{"formula": "CsO3Cl", "sg": "R3m", "xc": "DFT-PBEsol", "cell volume per atom [Å3/atom]": 19.3, "lab value": "volume = 19.67 Å³/atom (298 K, diffraction)"}
{"formula": "GaIr3Y2", "sg": "R-3m", "xc": "hybrid DFT (HSE06)", "average DOS within approximately ±0.4 eV of the Fermi level [states/eV per atom]": 0.428}
{"formula": "SnHgAg2S3Se", "sg": "Cm", "case": "+2% [010] uniaxial strain", "xc": "DFT (r2SCAN)", "cell volume per atom [Å3/atom]": 25.6}
{"formula": "Au2MoMg", "sg": "P4/mmm", "case": "at the lattice parameters of MgMoIr2", "xc": "DFT (r2SCAN)", "average DOS within approximately ±0.2 eV of the Fermi level [states/eV per atom]": 0.401, "mean carrier speed at the Fermi energy [10⁵ m/s]": 5.844}
{"formula": "AgNa4Cl5", "sg": "R-3m", "xc": "DFT (r2SCAN)", "static ε_r": 6.4}
{"formula": "AlB3N3As", "sg": "R3m", "xc": "MS-PBEl", "formation energy per atom [eV per atom]": -0.39}
{"formula": "AlGaIn3P5", "sg": "R3m", "xc": "vdW-DF", "electron band mass [m_e]": 0.12}
{"formula": "Ru2ScP2", "sg": "I4/mmm", "xc": "PET-MAD-S 1.6 (machine-learned potential)", "min. optical phonon freq. at Γ (imag. as negative) [cm^-1]": 148.7}